BP2Ti6 (P-62m) by rev-vdW-DF2 => density of states within about 0.2 eV of the Fermi level 0.354 states/eV per atom
Heusler Co2MnSi (Fm-3m), (110) biaxial strain, ε = +4.5% by WC => magnetic moment 1.3 μB/atom [experimental value: unstrained Co2MnSi (L2_1 Heusler, Fm-3m): saturation moment per atom 1.25 μB]
Al2BGa3N6 (P3m1) by PET-OMat-S (machine-learned potential) => bulk modulus 190 GPa
CoMo2Ti3 (P4/mmm) by PBEsol => magnetic moment 0.0 μB/atom
MoSi8W2Zr (Pmmm) by PBEsol => volume 14 Å³/atom
H (hydrogen) (Pa-3), P = 2 GPa by HSE06+D3 (remark: doubtful: the pseudopotential, basis or grid may have caused an error) => density 0.225 g/cm³ [experimental value: H2 (solid, P63/mmc) at ambient pressure: density 0.088 g/cm³]
NaCN (sodium cyanide) (Pnma) by r2SCAN (remark: doubtful: two programs disagree under PBEsol) => lowest optical phonon at the zone centre (negative if imaginary) 29.83 cm⁻¹
ordered CuIn0.5Ga0.5SeTe (C2), +3% (001) biaxial strain, out-of-plane dimension fixed by PBEsol (remark: without LO-TO splitting) => highest zone-center phonon 193 cm-1
Ba3HfO9Ti2 (P-3m1) by mBJ (remark: doubtful) => hole mass (harmonic mean over directions) 1.396 m_e
NbRh5 (Cmmm), (001) biaxial strain, ε = +2.4% by r2SCAN => longest distance from Nb to its first shell of neighbours 2.747 Å, strain normal to the (001) plane -2.224 %
hexagonal diamond Sn (P63/mmc), -1% biaxial strain in the (0001) plane by MACE-MPA-0 (machine-learned potential) (remark: without LO-TO splitting) => highest zone-center phonon 166 cm-1 [experimental value: unstrained Sn (beta-Sn, body-centred tetragonal, I41/amd): highest zone-centre phonon 125.1 cm⁻¹ (300 K, Raman scattering)]
C4NbTi4 (I4/m) by MACE-MPA-0 (machine-learned potential) => elastic constant C44 135.7 GPa, Poisson's ratio (Hill average) 0.237, longitudinal speed of sound in a polycrystal 9.082 km/s, transverse speed of sound in a polycrystal 5.334 km/s, elastic Debye temperature 780.9 K
Li3NbO4 (lithium orthoniobate) (Imm2) by PBEsol (remark: doubtful) => hole mass (harmonic mean over directions) 3.229 m_e
Fe3Ge2MnNi2 (Fmmm) by PBEsol => bulk modulus 204 GPa
Ba4O3 (P-43m) by PBEsol (remark: without LO-TO splitting) => highest zone-center phonon 333 cm-1
Si2WZr (P2_1/m), in the WTiSi2 lattice by PBEsol => density of states within about 0.2 eV of the Fermi level 0.393 states/eV per atom
AlB2N3 (I-4m2), at 12 GPa by GW (G₀W₀@HSE06) => computed smallest direct gap 5.643 eV
NdNiSi3 (I4mm) by PBEsol => volume 16 Å³/atom
HfPtS4 (P-3m1), (0001) biaxial strain, ε = +2% by HSE06+D3 => lattice constant a 3.636 Å, lattice constant c 11.10 Å, density 6.557 g/cm³, mean distance to the nearest neighbour 2.466 Å, shortest distance from Pt to its first shell of neighbours 2.395 Å, longest distance from Pt to its first shell of neighbours 2.395 Å
Au4CuSn (Cmmm) by PBEsol => bulk modulus 145 GPa
S2Se4Zr3 (R3), P = 0.5 GPa by r2SCAN+rVV10 => computed band gap 0.7 eV
HfIn2MgO6 (R3), -3% [11-20] uniaxial strain by r2SCAN (remark: without LO-TO splitting) => highest zone-center phonon 680 cm-1
Br2H2I3In (P1) by PBEsol+D3(BJ) (remark: doubtful) => hole mass (harmonic mean over directions) 0.764 m_e
KBrCl2 (R-3m) by LDA (VWN) => electron effective mass 0.93 m_e